Calculated properties

Calculations on AlKTe$_2$ (I4/mcm) with DFT-HSE06 yield a volume of 32.9 Å³/atom.
Calculations on a ZnNi$_5$(151) slab (Cmmm) with DFT-r2SCAN yield a surface energy per unit area of 2.16 J/m².
With DFT-r2SCAN, we obtain for NdPdAs (P63/mmc) (remark: 4f moments left out) a total magnetic moment per atom of 0.00 μ_B/atom.
Calculations on α-NaFeO2-type SrHfN2 (R-3m) with DFT-r2SCAN yield a crystal density of 8.56 g/cm3 and a cohesive energy (E$_{coh}$) of 6.03 eV per atom.
With DFT-HSE06, we obtain for NdCrO3 (Pnma) (remark: 4f moments left out) a total magnetic moment per atom of 0.00 μ_B/atom.
With DFT-r2SCAN, we obtain for CoFe (Fd-3m) a compression modulus of 199 GPa. Experimentally, CoFe (Pm-3m) has a bulk modulus of 188 GPa (300 K).
With RPBE, we obtain for an Ir$_2$Zr$_3$Ho(111) slab (Fd-3m) (slab: large) a RPBE adsorption energy of O of -3.50 eV.
With DFT-r2SCAN, we obtain for Lu3B5O12 (Pmna) a self-trapped hole (STH) level above E$_v$ of 2.14 eV, a self-trapping energy for holes of 0.96 eV and an energy level above the VBM of a hole self-trapped on O of 2.14 eV.
With DFT-r2SCAN, we obtain for a RhTi(112) slab (P4/mmm) a surface energy per unit area of 2.00 J/m².
Calculations on zuktamrurite (FeP$_2$) with DFT-r2SCAN yield an elastic shear modulus of 170 GPa and an E of 392 GPa.
With DFT-r2SCAN, we obtain for the (331) surface of Ni2TiAl (Fm-3m) (no spin) a workfunction of 3.94 eV.
Calculations on Mn$_{\mathrm{Ga}}$ in Ga$_2$Sr$_3$O$_6$ (I4/mmm) with r2SCAN, against HSE06's band edges yield a donor level below the CBM of 1.24 eV and a min(E$_T$ − E$_V$, E$_C$ − E$_T$) for the deepest defect level of 1.24 eV.